Computed values

PET-OMat-S (machine-learned potential) gives MoPd$_8$ (I4/mmm) a c$_{44}$ of 98.71 GPa, a VRH Poisson's ratio of 0.324, a longitudinal wave velocity of the polycrystalline aggregate of 4.906 km s⁻¹, a v$_t$ (polycrystal) of 2.502 km s⁻¹ and a Debye temperature from elastic wave velocities of 337.0 K. MACE-MPA-0 (machine-learned potential) predicts that LiRu$_2$B$_2$ (P4/mbm) has a c$_{44}$ of 150.3 GPa, a VRH Poisson's ratio of 0.277, a longitudinal wave velocity of the polycrystalline aggregate of 7.769 km s⁻¹, a v$_t$ (polycrystal) of 4.317 km s⁻¹ and a Debye temperature from elastic wave velocities of 677.9 K. PET-OMat-S (machine-learned potential) gives Zr3RuCd2 (P4/mmm) a c$_{44}$ of 26.93 GPa, a VRH Poisson's ratio of 0.386, a longitudinal wave velocity of the polycrystalline aggregate of 4.090 km s⁻¹, a v$_t$ (polycrystal) of 1.764 km s⁻¹ and a Debye temperature from elastic wave velocities of 216.8 K. PBEsol gives InNiSn (F$\bar{4}$3m) a c$_{44}$ of 40.35 GPa, a VRH Poisson's ratio of 0.299, a longitudinal wave velocity of the polycrystalline aggregate of 4.252 km s⁻¹, a v$_t$ (polycrystal) of 2.278 km s⁻¹ and a Debye temperature from elastic wave velocities of 282.4 K. PBEsol predicts that Au$_8$SF$_6$ (R$\bar{3}$) has a c$_{44}$ of 19.29 GPa, a VRH Poisson's ratio of 0.428, a longitudinal wave velocity of the polycrystalline aggregate of 2.984 km s⁻¹, a v$_t$ (polycrystal) of 1.060 km s⁻¹ and a Debye temperature from elastic wave velocities of 142.8 K. SevenNet-0+D3(BJ) (machine-learned potential) gives CsHg$_4$P$_2$As (P4/mmm) a c$_{44}$ of 2.05 GPa, a VRH Poisson's ratio of 0.422, a longitudinal wave velocity of the polycrystalline aggregate of 1.963 km s⁻¹, a v$_t$ (polycrystal) of 0.720 km s⁻¹ and a Debye temperature from elastic wave velocities of 80.97 K. MACE-MPA-0 (machine-learned potential) predicts that ZrNbAlC (P$\bar{3}$m1) has a c$_{44}$ of 91.02 GPa, a VRH Poisson's ratio of 0.247, a longitudinal wave velocity of the polycrystalline aggregate of 6.560 km s⁻¹, a v$_t$ (polycrystal) of 3.802 km s⁻¹ and a Debye temperature from elastic wave velocities of 499.3 K. PET-OMat-S+D3(BJ) (machine-learned potential) predicts that ordered HgS$_{0.4}$Se$_{0.6}$ (R3m) has a c$_{44}$ of 12.95 GPa, a VRH Poisson's ratio of 0.366, a longitudinal wave velocity of the polycrystalline aggregate of 3.018 km s⁻¹, a v$_t$ (polycrystal) of 1.387 km s⁻¹ and a Debye temperature from elastic wave velocities of 153.1 K. SevenNet-0+D3(BJ) (machine-learned potential) predicts that CaAgSb (P6$_3$mc) has a c$_{44}$ of 25.99 GPa, a VRH Poisson's ratio of 0.340, a longitudinal wave velocity of the polycrystalline aggregate of 3.587 km s⁻¹, a v$_t$ (polycrystal) of 1.767 km s⁻¹ and a Debye temperature from elastic wave velocities of 204.8 K. PBEsol gives TiAuIn (F$\bar{4}$3m) a c$_{44}$ of 56.75 GPa, a VRH Poisson's ratio of 0.328, a longitudinal wave velocity of the polycrystalline aggregate of 4.298 km s⁻¹, a v$_t$ (polycrystal) of 2.173 km s⁻¹ and a Debye temperature from elastic wave velocities of 265.6 K. MACE-MPA-0 (machine-learned potential) gives Cs$_4$RbAgO$_2$Te (P4/mmm) a c$_{44}$ of 5.83 GPa, a maximum zone-centre phonon frequency ω$_{max}$ of the modelled cell of 474.4 cm-1, a ΔH$_{mix}$ relative to Cs$_5$AgO$_2$Te (P4/mmm) and Rb$_5$AgO$_2$Te (P4/mmm) of 11.91 meV atom⁻¹, a VRH Poisson's ratio of 0.318, a longitudinal wave velocity of the polycrystalline aggregate of 2.668 km s⁻¹ and a v$_t$ (polycrystal) of 1.379 km s⁻¹. SevenNet-0 (machine-learned potential) predicts that Ta$_2$V$_4$C$_3$ (P3m1) has a c$_{44}$ of 56.47 GPa, a VRH Poisson's ratio of 0.329, a longitudinal wave velocity of the polycrystalline aggregate of 5.455 km s⁻¹, a v$_t$ (polycrystal) of 2.755 km s⁻¹ and a Debye temperature from elastic wave velocities of 398.3 K. PET-OMAD-S (machine-learned potential) predicts that SrPd$_2$As$_2$ (I4/mmm) has a c$_{44}$ of 37.59 GPa, a VRH Poisson's ratio of 0.330, a longitudinal wave velocity of the polycrystalline aggregate of 4.090 km s⁻¹, a v$_t$ (polycrystal) of 2.060 km s⁻¹ and a Debye temperature from elastic wave velocities of 255.6 K. Measurements on it find a Debye temperature of 298 K (ThCr2Si2-type, collapsed tetragonal, single crystal, calorimetric, low-temperature heat capacity). PET-OMAD-S (machine-learned potential) gives GeTe$_3$ (P4/mmm) a c$_{44}$ of 5.70 GPa and a VRH Poisson's ratio of 0.362. MACE-MPA-0 (machine-learned potential) gives ordered Ta$_{0.8}$Nb$_{0.2}$ (R$\bar{3}$m) a c$_{44}$ of 33.88 GPa, a VRH Poisson's ratio of 0.421, a longitudinal wave velocity of the polycrystalline aggregate of 3.962 km s⁻¹, a v$_t$ (polycrystal) of 1.461 km s⁻¹ and a Debye temperature from elastic wave velocities of 187.4 K. PET-OMat-S (machine-learned potential) gives LaLu2Ga2 (I4/mmm) a c$_{44}$ of 28.88 GPa, a VRH Poisson's ratio of 0.283, a longitudinal wave velocity of the polycrystalline aggregate of 3.388 km s⁻¹, a v$_t$ (polycrystal) of 1.864 km s⁻¹ and a Debye temperature from elastic wave velocities of 207.9 K. PET-OMAD-S (machine-learned potential) predicts that BaGaAs (P3m1) has a c$_{44}$ of 33.99 GPa, a VRH Poisson's ratio of 0.302, a longitudinal wave velocity of the polycrystalline aggregate of 3.491 km s⁻¹, a v$_t$ (polycrystal) of 1.861 km s⁻¹ and a Debye temperature from elastic wave velocities of 205.1 K. PBEsol gives La$_2$AgAu (R$\bar{3}$m) a c$_{44}$ of 16.64 GPa, a ħω_p (directional average) of 4.057 eV, a bare in-plane plasma frequency ω$_p$,ab of 3.501 eV, an intraband plasma frequency ω$_p$ (E ∥ c) of 4.987 eV, a product of resistivity and electron mean free path, averaged over directions of 13.76 10⁻¹⁶ Ω m² and a basal-plane ρλ of 17.91 10⁻¹⁶ Ω m². PET-MAD-S 1.6 (machine-learned potential) gives YScAuAg (P4mm) a c$_{44}$ of 35.12 GPa, a VRH Poisson's ratio of 0.324, a longitudinal wave velocity of the polycrystalline aggregate of 3.805 km s⁻¹, a v$_t$ (polycrystal) of 1.942 km s⁻¹ and a Debye temperature from elastic wave velocities of 232.6 K. MACE-MPA-0+D3(BJ) (machine-learned potential) gives Cd$_2$HgZn$_3$Te$_6$ (P3m1) a c$_{44}$ of 11.76 GPa, a VRH Poisson's ratio of 0.355, a longitudinal wave velocity of the polycrystalline aggregate of 3.272 km s⁻¹, a v$_t$ (polycrystal) of 1.549 km s⁻¹ and a Debye temperature from elastic wave velocities of 163.8 K. LDA gives HfRhBi (F-43m) a c$_{44}$ of 58.10 GPa, a VRH Poisson's ratio of 0.329, a longitudinal wave velocity of the polycrystalline aggregate of 4.172 km s⁻¹, a v$_t$ (polycrystal) of 2.109 km s⁻¹ and a Debye temperature from elastic wave velocities of 256.1 K. PET-OMat-S (machine-learned potential) predicts that MgTaAu$_2$ (I4/mmm) has a c$_{44}$ of 66.11 GPa and a VRH Poisson's ratio of 0.359. PET-MAD-S 1.6+D3(BJ) (machine-learned potential) predicts that Cd$_2$AsAt (I$\bar{4}$2d) has a c$_{44}$ of 9.51 GPa, a maximum zone-centre phonon frequency ω$_{max}$ of the modelled cell of 252.2 cm-1, a VRH Poisson's ratio of 0.395, a longitudinal wave velocity of the polycrystalline aggregate of 2.626 km s⁻¹, a v$_t$ (polycrystal) of 1.095 km s⁻¹ and a Debye temperature from elastic wave velocities of 113.5 K. HSE06 predicts that TiPd2In (Fm-3m) has a c$_{44}$ of 68.56 GPa and a VRH Poisson's ratio of 0.392.